Calculated properties

PBEsol run on Zn5SSe4 in R3m finished: cell volume per atom = 21.8 Å³ per atom
PBE run on Ti3MoRuCo in P4mm, -1% biaxial strain in the (001) plane finished: cell volume per atom = 14.4 Å³ per atom
rigid-ion Morse (force field) run on ordered Ge0.25Si0.75O2 in Cmmm, biaxial ε∥ = -0.8%, (001) plane finished: cell volume per atom = 8.5 Å³ per atom
r2SCAN run on BaSrTiPbO6 in Pmm2 finished: cell volume per atom = 14.1 Å³ per atom
PBE run on cubic ZrO2 in Fm-3m finished: cell volume per atom = 11.2 Å³ per atom [observed: volume 11.34 Å³/atom (diffraction)]
PET-OMat-S (machine-learned potential) run on CrInO3 in Pnma (remark: not the ground state) finished: cell volume per atom = 11.0 Å³ per atom
PBE run on K2S in Fm-3m finished: cell volume per atom = 34.7 Å³ per atom [observed: volume 33.65 Å³/atom (diffraction)]
MACE-MPA-0 (machine-learned potential) run on PtRu3 in R-3m, -3% uniaxial strain along [1-100] finished: cell volume per atom = 14.2 Å³ per atom
SevenNet-l3i5 (machine-learned potential) run on AlCu6Ge in Pmm2, biaxial ε∥ = +1%, (100) plane finished: cell volume per atom = 12.7 Å³ per atom
PBE run on Al16Co7Zr6 in Fm-3m finished: cell volume per atom = 15.1 Å³ per atom
r2SCAN run on hexagonal Li3P in P63/mmc, biaxial ε∥ = +2%, (0001) plane finished: cell volume per atom = 15.2 Å³ per atom [observed: unstrained Li3P (P63/mmc): volume 14.63 Å³/atom (167 K, diffraction)]
PBE run on AuPd in R-3m finished: cell volume per atom = 16.7 Å³ per atom
MACE-MPA-0 (machine-learned potential) run on Ba2ZrHfO6 in Fm-3m finished: cell volume per atom = 15.1 Å³ per atom
SevenNet-l3i5 (machine-learned potential) run on Ta2LaNaO7 in P4/mmm finished: cell volume per atom = 15.3 Å³ per atom
MACE-MPA-0+D3(BJ) (machine-learned potential) run on Al2BiLuO6 in P4/mmm, at 7.5 GPa finished: cell volume per atom = 9.9 Å³ per atom
rVV10+SOC run on cubic perovskite RbGeI3 finished: cell volume per atom = 41.6 Å³ per atom [observed: volume 43.07 Å³/atom (diffraction)]
r2SCAN run on CaTaO3 in Pm-3m finished: cell volume per atom = 12.8 Å³ per atom
vdW-DF run on ZnO in F-43m finished: cell volume per atom = 12.9 Å³ per atom [observed: ZnO (P63mc): volume 11.90 Å³/atom (293 K, diffraction)]
PET-OMAD-S (machine-learned potential) run on hcp Ag in P63/mmc, started as hcp finished: cell volume per atom = 16.6 Å³ per atom [observed: volume 17.81 Å³/atom (diffraction)]
PBE run on Cr3MoO8 in Cmmm finished: cell volume per atom = 10.2 Å³ per atom
PBE run on Ruddlesden-Popper Sr3Fe2O6 in I4/mmm, -1.2% biaxial strain in the (110) plane finished: cell volume per atom = 13.7 Å³ per atom
PET-OMat-S (machine-learned potential) run on InGaAlP3 in P3m1, +3% biaxial strain in the (0001) plane finished: cell volume per atom = 23.7 Å³ per atom
PBE run on GaCuSSe in P3m1 finished: cell volume per atom = 21.5 Å³ per atom
AM05 run on PdHfSi in Pnma finished: cell volume per atom = 15.7 Å³ per atom [observed: volume 16.05 Å³/atom (diffraction)]